## PbS (lead sulfide) (space group Pnma, #62)
r2SCAN+rVV10 results
formation energy: -0.66 eV/atom
experiment: PbS (Fm-3m): formation enthalpy = -100 kJ/mol (298 K)

## V-Ni-Cu-Zn compound VNi$_{12}$CuZn$_{2}$ (space group P4/mmm, #123), (221)-oriented surface
RPBE results
adsorption energy of N by RPBE: -0.68 eV

## TiCoGe (titanium cobalt germanide) (space group F-43m, #216)
DFT-r2SCAN results
bulk modulus: 159 GPa

## Ni2AlO4 (space group Fd-3m), (100) surface
DFT-r2SCAN results
work function: 5.59 eV

## NiPtO3 (space group R-3), (01-12) surface, on: cation, u: Ni 6
r2SCAN+U with 6 eV on Ni results
adsorption energy of NH3 on a metal or metalloid ion: -2.49 eV

## Nb$_{10}$O$_{23}$ (niobium oxide) (space group P-1, #2)
DFT-r2SCAN results
shear modulus: 63 GPa
Young's modulus: 169 GPa

## Ta-Nb-Au-Bi compound Ta$_{2}$Nb$_{4}$AuBi (space group Cmcm, #63)
DFT-r2SCAN results
volume: 20.1 Å³/atom

## Nb$_{4}$V$_{3}$Cr$_{3}$Si$_{2}$ (niobium vanadium chromium silicide) (space group P-6m2, #187)
DFT-r2SCAN results
calculated band gap: 0.00 eV

## Ti$_{8}$C$_{2}$N$_{3}$ (space group C2/m, #12), He at an interstitial site
DFT-r2SCAN results
binding energy of one added He atom: -2.86 eV
volume that one added He atom takes up: 5.1 Å³
change of the cell's net moment with one He atom added: 0.00 μB

## HfTi$_{2}$O$_{6}$ (hafnium titanium oxide) (space group C2/m, #12)
DFT-r2SCAN results
volume: 13.4 Å³/atom

## SrGeO$_{2}$(OH)$_{2}$ (space group Fdd2, #43)
DFT-HSE06 results
least vertical distance from the electrons' band to the next, near its edge, in HSE06, up to 5 eV: 2.70 eV

## monoclinic NiP$_{2}$ (space group C2/c, #15)
DFT-r2SCAN results
volume: 14.7 Å³/atom
experiment: volume = 14.50 Å³/atom (diffraction)

## Cs6PdI4 (space group R-3c, #167), neutral iodine vacancy, I-rich limit
r2SCAN+rVV10 results
formation energy: 3.64 eV

## Na$_{5}$CuHf$_{3}$Te$_{3}$O$_{18}$ (space group P-1, #2)
DFT-r2SCAN results
shear modulus: 32 GPa
Young's modulus: 85 GPa

## Ni$_{2}$Fe$_{3}$RhO$_{8}$ (nickel iron rhodium oxide) (space group C2/m, #12)
r2SCAN+U results
volume: 10.5 Å³/atom

## rock-salt TaC
RPA on RPBE's orbitals, for r2SCAN's lowest face results
surface energy by the RPA: 2.06 J/m²

## beta-MgCl$_{2}$ (space group P-3m1, #164)
r2SCAN+rVV10 results
calculated band gap: 6.35 eV
experiment: MgCl2 (R-3m): band gap = 7.5 eV (estimated from Cl K X-ray emission and absorption spectra)

## Mg$_{10}$Hg$_{2}$B$_{18}$O$_{39}$ (space group P3m1, #156)
a hybrid's calculation of manganese's light (HSE06 ΔSCF on r2SCAN+U's structure, scaled to measurement) results
energy of Mn²⁺'s emission: 2.32 eV

## Co$_{3}$AlO$_{6}$ (cobalt aluminum oxide) (space group R3, #146), (01-12)-oriented surface, nonmagnetic calculation
DFT-r2SCAN results
surface energy: 1.87 J/m2

## Cs3ErAs2 (space group Pccm)
DFT-HSE06 results
remark: 4f levels left out
calculated least direct gap: 1.17 eV
calculated band gap with spin-orbit coupling: 1.16 eV

## SrIr$_{4}$In$_{2}$Ge$_{4}$ (strontium iridium indium germanide) (space group I-42m, #121)
DFT-r2SCAN results
formation energy: -0.55 eV/atom

## Mn$_{5}$O$_{4}$ (manganese oxide) (space group Cm, #8)
DFT-r2SCAN results
volume: 11.5 Å³/atom

## Zn2PtO4 (space group P2/c)
DFT-r2SCAN results
formation energy: -1.23 eV/atom

## CuScI$_{4}$ (copper scandium iodide) (space group C2/m, #12), (100)-oriented surface
r2SCAN+D4 results
surface energy: 0.14 J/m2